DFT results

CaHfO<sub>3</sub> (R3c) by DFT (PBEsol) -> lattice parameter a 5.606 Å, c-axis length 14.19 Å, mass per unit volume 6.877 g/cm^3, average distance from each atom to its closest neighbor 2.094 Å
TlScCl<sub>2</sub>F<sub>4</sub> (C2/m) by r2SCAN meta-GGA (remark: doubtful: two programs disagree under PBEsol) -> lattice parameter a 10.03 Å, c-axis length 5.098 Å
rhombohedral MoB<sub>2</sub> by r2SCAN meta-GGA -> lattice parameter a 3.014 Å, c-axis length 20.86 Å, mass per unit volume 7.136 g/cm^3, average distance from each atom to its closest neighbor 1.934 Å [experimental value: a = 3.015, c = 20.971 Å, density 7.12 g/cm³ (rhomb)]
MgCd4S2Se3 (Imm2), -3% biaxial strain in the (001) plane by r2SCAN meta-GGA -> lattice parameter a 4.112 Å, lattice constant b 4.120 Å, c-axis length 31.11 Å, mass per unit volume 4.884 g/cm^3, average distance from each atom to its closest neighbor 2.555 Å, min. Cd–1NN distance 2.542 Å
La2CoRh2Ni (C2/m), +1.6% uniaxial strain along [010] by r2SCAN meta-GGA -> lattice parameter a 8.836 Å, lattice constant b 5.590 Å, c-axis length 5.137 Å, mass per unit volume 9.578 g/cm^3, average distance from each atom to its closest neighbor 2.705 Å, min. Co–1NN distance 2.569 Å
MgCu<sub>2</sub>GeTe<sub>4</sub> (I-42m), 4 GPa by r2SCAN meta-GGA -> lattice parameter a 6.037 Å, c-axis length 11.67 Å, mass per unit volume 5.737 g/cm^3, average distance from each atom to its closest neighbor 2.552 Å, min. Ge–1NN distance 2.586 Å, maximum first-shell bond length around germanium 2.586 Å
Na<sub>2</sub>PbCdCl<sub>6</sub> (R3), uniaxial [1-100] strain of +1% by r2SCAN meta-GGA -> lattice parameter a 7.036 Å, c-axis length 18.79 Å, mass per unit volume 3.601 g/cm^3, average distance from each atom to its closest neighbor 2.691 Å, min. Na–1NN distance 2.734 Å, maximum first-shell bond length around sodium 2.882 Å
CdCN<sub>2</sub> (R-3m), uniaxial [1-100] strain of -0.75% by DFT (PBEsol) -> lattice parameter a 3.518 Å, c-axis length 14.55 Å, mass per unit volume 4.843 g/cm^3, average distance from each atom to its closest neighbor 1.515 Å, min. N–1NN distance 1.235 Å, maximum first-shell bond length around nitrogen 1.235 Å [experimental value: unstrained CdCN2 (R-3m): a = 3.532, c = 14.555 Å (diffraction)]